Q: What does HSE12s give for AlB2-type CrB₂?
A: The electronic density of states near the Fermi level (within about 0.4 eV) is 0.172 states/eV per atom, the spin polarisation of the electronic states near the Fermi level is 5.41 % and the largest on-site spin moment is 2.584 Bohr magnetons.
In experiments on it, the ordered moment is 0.5 μB (for Cr, in a cycloidal order, by neutron scattering, on a very thin sample).